Simulation summary

Compound & Symmetry & Case & Functional & Remark & Result & measured \\
\hline
Hf2ZrCN2 & #156 & neutral vacancy on the hafnium sublattice (next to 3 C and 3 N), supercell size: 24 atoms & RPBE & - & DOS near EF (about ±0.4 eV) 0.161 states/eV per atom & - \\
Sc2Cd2InGaC4 & #121 & - & PBEsol0 & - & theoretical energy gap 1.7 eV & - \\
AlGaP2 & P3m1 & (11-20) surface, 9.7 Å film & PET-OMat-S (machine-learned potential) & - & specific surface energy 0.7 J m⁻² & - \\
Hg2ZnTe3 & - & (010) film, ~13 Å thick ({110} of the parent cubic lattice) & RPBE+D3 & - & electron affinity χ 3.9 eV & - \\
InAl4P3As2(100) slab & #44 & 4.0 Å thick & GGA-PBEsol & - & specific surface energy 0.7 J m⁻² & - \\
ordered Hf0.75Zr0.25O2 & #1 & nitrogen substitutional on oxygen (site 8 of 8), 1/16 substitution & HSEsol & doubtful & theoretical largest energy gap near the Fermi level 2.645 eV & - \\
Y3TaO7 & #63 & zirconium substitutional on yttrium (8-fold site), dopant: Zr, 8.33% & GGA-PBE & - & theoretical largest energy gap near the Fermi level 2.811 eV; theoretical energy separation between the highest filled and lowest empty states 0.338 eV & - \\
Ba4In2S5Te2 & #127 & - & GGA-PBE & - & a 8.482 Å; unit cell dimension c 11.16 Å; D_calc 4.940 g/cm^3; mean nearest-neighbor separation 2.772 Å; shortest nearest-neighbor distance 2.472 Å & a = 8.367, c = 11.04 Å (X-ray diffraction at room temperature) \\
VOCl & #59 & sheet, layer number N = 1 & r2SCAN+rVV10 & - & theoretical energy gap 0.2 eV & bulk VOCl (Pmmn): band gap = 2.1 eV \\
ordered InAs0.75Sb0.25 & #25 & - & GGA-PBE & - & formation energy -0.2 eV atom⁻¹ & - \\
ordered TiGe0.5Si1.5(100) slab & #5 & 8.4 Å thick & GGA-PBEsol & - & specific surface energy 1.9 J m⁻² & - \\
CoCu & #164 & - & MACE-MPA-0 (machine-learned potential) & - & isotropic shear modulus μ (Hill approximation) 62.97 GPa; VRH Young's modulus 166.8 GPa; C11 261.4 GPa; C12 136.0 GPa; C13 87.11 GPa; C33 284.4 GPa & - \\
ordered GaP0.5As0.5 & #8 & neutral vacancy on the phosphorus sublattice, -0.75% biaxial strain in the (11-20) plane (cubic {110}), 36-atom supercell, referenced to the pure elements & r2SCAN+rVV10 & doubtful: it includes the strain energy of another functional's geometry & E_f 3.7 eV & - \\
Ta2NbCN2 & #38 & - & revPBE & - & DOS near EF (about ±0.4 eV) 0.236 states/eV per atom & - \\
HfSiO4(010) slab & #65 & 12.9 Å thick & DFT-LDA & - & mean nearest-neighbor separation 1.834 Å; film thickness (nucleus to nucleus) 12.23 Å; shortest nearest-neighbor distance 1.728 Å & - \\
CaBr2 & - & (001) film, about 11 Å thick, with Pb for the outermost Ca & GGA-PBE & - & electron affinity χ 3.1 eV & - \\
L11 CoPt & R-3m & - & MEAM (force field) & - & volume 14 Å³/atom & CoPt (P4/mmm): volume = 13.34 Å³/atom (diffraction) \\
K2CaC2O6 & R-3m & neutral K vacancy, 33-atom cell, from the pure elements & r2SCAN meta-GGA & - & E_f 4.5 eV & - \\
Sb & - & (0001) film, t ≈ 11 Å, outermost Sb atoms replaced with Bi & GGA-PBE & - & electron affinity χ 4.0 eV & - \\
Al2TeSe & R3m & sheet, 3 layers & PBE+D3(BJ) & doubtful & VBM depth below vacuum 4.9 eV & - \\
B1 MgO(001) slab & - & 17.0 Å thick & WC & doubtful: it includes the strain energy of another functional's geometry & specific surface energy 1.0 J m⁻² & surface energy = 1.2 J/m² ((001) face, extrapolated to 0 K) \\
ZrO2 & P-3m1 & N substituting for O, 16.7% N & AM05 & - & theoretical largest energy gap near the Fermi level 2.539 eV; theoretical energy separation between the highest filled and lowest empty states 0.000 eV & undoped ZrO2 (phase not stated): band gap = 5.8 eV \\
ordered Ta0.5Nb0.5C & #51 & neutral niobium-on-tantalum antisite, pure-element reservoirs, 32-atom supercell & PET-OMAD-S (machine-learned potential) & - & E_f 0.1 eV & - \\
ScBiSb2Te6 & #8 & - & r2SCAN+rVV10 & doubtful: it includes the strain energy of another functional's geometry & formation energy -0.5 eV atom⁻¹ & - \\